{"compound": "copper germanium sulfide", "space_group": "Imm2", "system": "pressure: 10 GPa", "method": "HSE06", "theoretical band gap [eV]": 0.8, "experimental value": "Cu2GeS3 (Cc) at ambient pressure: band gap = 1.59 eV (exciton photoluminescence)"}
{"compound": "Y₂H₂BrI₃", "space_group": "P3̄m1", "system": "5% unlike-species pairs, P3̄m1 ordering", "method": "r2SCAN+D3(BJ)", "theoretical band gap [eV]": 3.3}
{"compound": "C₄H₃As₃", "space_group": "Pc", "method": "LDA", "theoretical band gap [eV]": 2.0}
{"compound": "HfZrNbN₃", "space_group": "P3m1", "method": "LDA", "theoretical band gap [eV]": 0.0}
{"compound": "KBiSSe", "space_group": "R3m", "system": "50% unlike-species pairs, R3m ordering", "method": "WC", "theoretical band gap [eV]": 1.1}
{"compound": "MgTiAg4", "space_group": "Cmmm", "system": "+1.5% uniaxial strain along [100]", "method": "HSE12", "theoretical band gap [eV]": 0.0}
{"compound": "PdSe₆Br₂", "space_group": "P1̄", "method": "vdW-DF2", "theoretical band gap [eV]": 0.7}
{"compound": "ordered Cd₀.₈₇₅Zn₀.₁₂₅Se₀.₁₂₅Te₀.₈₇₅", "space_group": "R3m", "system": "(0001)-plane biaxial strain: -1%", "method": "r²SCAN", "theoretical band gap [eV]": 0.8}
{"compound": "La₅Nb₂O₁₂", "space_group": "C2/m", "system": "[100] axis strained uniaxially by +1.5%", "method": "PBEsol", "theoretical band gap [eV]": 0.0}
{"compound": "Pd₆Cu₂Zn", "space_group": "Fmmm", "method": "r²SCAN", "theoretical band gap [eV]": 0.0}
{"compound": "InGaS₃", "space_group": "P6₁", "system": "-4.5% [0001] uniaxial strain, lateral dimensions fixed", "method": "HSE06", "theoretical band gap [eV]": 3.3, "experimental value": "unstrained InGaS3 (P61): band gap = 2.73 eV (imaging spectroscopic ellipsometry)"}
{"compound": "L10 VRh", "system": "pressure: 6 GPa", "method": "rMS-RPBEl", "theoretical band gap [eV]": 0.0}
{"compound": "Zn₂InSn₂", "space_group": "I4/mmm", "method": "LDA", "theoretical band gap [eV]": 0.0}
{"compound": "LaNiAs", "space_group": "P63/mmc", "method": "HSE06", "theoretical band gap [eV]": 0.0}
{"compound": "Hg3Zn2S5", "space_group": "I-4m2", "method": "PBEsol", "theoretical band gap [eV]": 0.2}
{"compound": "ordered Zn₀.₂₅Hg₀.₇₅P₂", "space_group": "C2/m", "system": "(100)-plane biaxial strain: +1.5%", "method": "LAK", "theoretical band gap [eV]": 0.0}